First-principles data

Experiment gives PtSe2 (P-3m1) a volume of 20.18 Å³/atom (diffraction). 1T-PtSe<sub>2</sub> [P-3m1] was studied in PBE+D3(BJ), where its volume equals 19.8 Å³/atom. orthorhombic Al<sub>3</sub>CoTaTi [Amm2] was studied in vdW-DF-cx, where its volume equals 14.8 Å³/atom. As measured, NW (P-6m2) has a volume of 10.23 Å³/atom (diffraction). Within PET-OMat-S (machine-learned potential), hexagonal NW [P-62m] is found to have a volume of 11.0 Å³/atom. hexagonal Al<sub>3</sub>C<sub>4</sub>Zr<sub>2</sub> [P6<sub>3</sub>/mmc] (-2% [11-20] uniaxial strain) was studied in MACE-MPA-0 (machine-learned potential), where its volume equals 12.0 Å³/atom.